Simulation summary

[PBEsol] rhombohedral In₅N₂As₃ (space group #160), (112̄0) slab, 7.9 Å film: surface energy per unit area = 0.34 J m-2
[LDA] Y2Sc2InN5 (space group I4/mmm), (110) surface, 4.8 Å film: E_vac − E_VBM = 3.75 eV
[PBE] tetragonal ZrVSi (space group #129), neutral vacant vanadium site, 24-atom cell: electronic DOS in a window of about ±0.4 eV centered on the Fermi energy = 0.692 states/eV per atom
[MACE-MPA-0 (machine-learned potential)] tetragonal Fe₂PtNi₃ (space group #123), (110) slab, 3.6 Å film: surface energy per unit area = 2.01 J m-2
[PBEsol] orthorhombic SnPtTe₄ (space group #74): E_form = -0.21 eV/atom
[HSE06@PBE] alpha-GeSe, 2D slab, 1 layer: E_vac − E_VBM = 4.99 eV [experimental value: GeSe (orthorhombic (GeS-type, Pnma)): ionisation energy 5.47 eV (photoemission)]
[PBE+D3(BJ)] tetragonal CdTeMoO₆ (space group #113), 2D slab, 2 layers: me* = 1.11 m_e
[PBE] trigonal Zn₅HgSe₂Te₄ (space group #156), tellurium-site antimony (site 3 of 4), 8.33% Sb: a-axis length = 4.277 angstrom, c-axis length = 21.46 angstrom, average distance from the dopant site to its 4 nearest neighbors = 2.612 angstrom, change in average atomic volume = -0.648 %
[HSE06] monoclinic HfZrO₄ (space group #7), (010) slab, 10.5 Å film (remark: doubtful: the cells may differ in a second way, such as a distortion that only some of them made, so their differences needn't come from the stated change): calculated energy gap = 5.51 eV
[r2SCAN] rhombohedral CoCu₂Al (space group #166), neutral vacant copper site, 36-atom cell, from the pure elements (remark: doubtful: it includes the strain energy of another functional's geometry): E_form = 1.19 eV
[PBE] face-centered cubic Ru, (311) slab, 11.5 Å film: electronic DOS in a window of about ±0.2 eV centered on the Fermi energy = 1.359 states/eV per atom
[LDA] trigonal Al₂BAs₃ (space group #156), arsenic-site selenium (next to 1 B), 1 in 12 (remark: doubtful: it includes the strain energy of another functional's geometry): substitution energy E_sub = 0.31 eV
[r²SCAN+D3(BJ)] rhombohedral KYS₂ (space group #166), (112̄0) slab, 6.1 Å film: electron affinity (EA) = 2.29 eV
[PET-MAD-S 1.6 (machine-learned potential)] orthorhombic In₃Al₂P₅ (space group #44): θD from the mean sound velocity = 352.9 K
[PBE0@PBE] tetragonal GeSi₅N₈ (space group #82): calculated maximum gap around the Fermi energy = 5.771 eV, calculated energy gap between occupied and unoccupied states = 5.771 eV
[PBE] α-MoO₃ (space group #62), 2D slab, 2 layers: calculated Eg (direct) = 2.516 eV [experimental value: MoO3 (orthorhombic alpha-MoO3, Pnma): smallest direct gap 3.2 eV (nanostructure, diffuse reflectance spectroscopy)]
[rVV10] monoclinic WMoTe₄ (space group #11), tungsten-site tantalum, 1 in 4: electronic DOS in a window of about ±0.4 eV centered on the Fermi energy = 0.358 states/eV per atom
[r2SCAN] trigonal Sn₅SiGe₆ (space group #157), neutral vacant tin site (site 2 of 2), 36-atom cell, from the pure elements (remark: doubtful): E_form = 2.03 eV
[LDA] zinc-blende TiC (space group #216), (110) slab, 8.3 Å film: E_vac − E_VBM = 3.69 eV
[HSE06] trigonal ScAlN₂ (space group #156), (112̄0) slab, 10.0 Å film: E_vac − E_VBM = 4.92 eV
[r2SCAN] monoclinic RuCoSi₂ (space group #4), (001) slab, 13.7 Å film: electronic DOS in a window of about ±0.2 eV centered on the Fermi energy = 0.324 states/eV per atom, spin polarization around the Fermi energy = 18.32 %, maximum site-projected spin moment = 0.940 μ_B
[PBEsol] triclinic Al₂In₄SbAs₄P (space group #1): mean Al–neighbor distance (4 nearest neighbors) = 2.495 angstrom
[LDA] trigonal Pt₂Se₃Te (space group #156), 2D slab, 2 layers: electronic DOS in a window of about ±0.2 eV centered on the Fermi energy = 0.284 states/eV per atom
[PBE] monoclinic InGaSb₂ (space group #8) (remark: without LO-TO splitting): ω_max(Γ) = 133 cm^-1